Computed values

Li4SrBi2 (R-3m) was studied in r²SCAN, where its average volume per atom equals 24.6 Å³/atom.

Within r²SCAN, Ba2 Nd1 O6 Ta1 (#12) is found to have an average volume per atom of 15.9 Å³/atom.

As4 Fe2 Na4 Os1 (#121) was studied in r2SCAN+rVV10, where its average volume per atom equals 19.9 Å³/atom.

Cr2 K2 Mn1 Te5 (#156) was studied in r2SCAN+rVV10, where its average volume per atom equals 29.5 Å³/atom.

Al3 Eu1 Ir1 (#107) was studied in r²SCAN, where its average volume per atom equals 19.8 Å³/atom.

Within HSE06, Be2 F6 Mg1 (#5) is found to have an average volume per atom of 17.4 Å³/atom.

Within r²SCAN, Al2 Mg1 N4 Ti1 (#164) is found to have an average volume per atom of 10.2 Å³/atom.

Within r²SCAN, La1 P2 Rh2 (#129) is found to have an average volume per atom of 17.0 Å³/atom.

Within r2SCAN+D4, (NS2F4)(AsF6) (P1) is found to have an average volume per atom of 14.5 Å³/atom. In experiments on (NS2F4)(AsF6) (Pbca), the volume is 15.87 Å³/atom (diffraction).

rocksalt LaO was studied in r²SCAN, where its average volume per atom equals 17.1 Å³/atom.

Within r2SCAN+rVV10, Co3 H2 Ni1 (#164) is found to have an average volume per atom of 7.7 Å³/atom.

SnIBr (Pnma) was studied in r2SCAN+rVV10, where its average volume per atom equals 34.2 Å³/atom.

Ba1 Ga2 Ge1 Te6 (#1) was studied in r2SCAN+rVV10, where its average volume per atom equals 33.5 Å³/atom.

Ba1 Br3 Li1 (#11) was studied in r²SCAN, where its average volume per atom equals 30.6 Å³/atom.

Within r²SCAN, Cu1 Mg2 (#64) (NM calculation) is found to have an average volume per atom of 19.3 Å³/atom. When Cu1 Mg2 (Fddd) is measured, the volume is 18.22 Å³/atom (diffraction).

Within r2SCAN+rVV10, Al3 O6 Rh1 (#146) is found to have an average volume per atom of 9.0 Å³/atom.